First-principles data

When perovskite samarium scandate (geometry from r2SCAN plus rVV10 nonlocal correlation) is calculated with r2SCAN, the electronic permittivity is 4.47.
When NiO (space group Fm-3m) is calculated with HSE06+D3 (remark: D3 may have made this false), the volume is 9 Å³ per atom. Experiment gives it a volume of 9.12 Å³/atom (diffraction).
When hexagonal Sn₃Zr₅ (space group P6₃/mcm) is calculated with rVV10, the formation energy is -0.5 eV per atom. In the lab, it shows a formation enthalpy of -569.6 kJ/mol (direct synthesis calorimetry).
We ran r2SCANh on monoclinic NaAsS₂ (space group P2₁/c) (r2SCAN-optimized structure) and found that its theoretical least direct gap is 2.04 eV. In experiments on it, the band gap is 2.23 eV.
When inverse spinel nickel ferrite (space group Imma) (after r2SCAN+U structural relaxation) is calculated with G0W0 from HSE06, the theoretical band gap is 3.3 eV.
We ran PBE+D3 on cubic V₄GaS₈ and found that its formation energy is -1.0 eV per atom.
When AlTa₄C₃ MAX phase is calculated with PBE+D3, the elastic constant C33 is 442 GPa, the elastic constant C44 is 154 GPa and the elastic constant C66 is 172 GPa.
When monoclinic samarium oxide is calculated with revPBE, the volume is 16 Å³ per atom. Experiment gives Sm2O3 (C2/m) a volume of 14.97 Å³/atom (diffraction).
When monoclinic HgSb₄S₈ (space group C2/c) is calculated with HSE06, the volume is 26 Å³ per atom. In the lab, HgSb4S8 (C2/c) shows a volume of 24.64 Å³/atom (diffraction).
When brucite (magnesium hydroxide) is calculated with LAK, the formation energy is -1.9 eV per atom. In the lab, it shows a formation enthalpy of -924.3 kJ/mol, or -1.916 eV per atom (at 298 K).
When orthorhombic FeBaF₄ (space group Cmc2₁) is calculated with PBE0, the theoretical band gap is 4.7 eV.
When Cu3Au-type Pt₃Cr is calculated with revTPSS, the volume is 14 Å³ per atom. When it is measured, the volume is 14.52 Å³/atom (diffraction).
We ran LAK on α-manganese molybdate (space group C2/m) and found that its formation energy is -2.3 eV per atom. Experimentally, it has a formation enthalpy of -284.8 kcal/mol (298 K, solution calorimetry).
We ran AM05 on CsCl-type thallium bromide (space group Pm3̄m) and found that its lattice constant a is 3.969 Å. When it is measured, a = 3.99 Å (CsCl type).
We ran G0W0 from r2SCAN on monoclinic Hg₃Tl₂Se₄ (space group C2/c) (geometry from r2SCAN plus rVV10 nonlocal correlation) and found that its theoretical band gap is 2.0 eV. In experiments on it, the optical gap is 1.57 eV (at an unstated temperature).
We ran HSEsol on zinc-blende ZnSe (space group F-43m) and found that its lattice constant a is 5.635 Å. In experiments on it, a = 5.668 Å (300 K).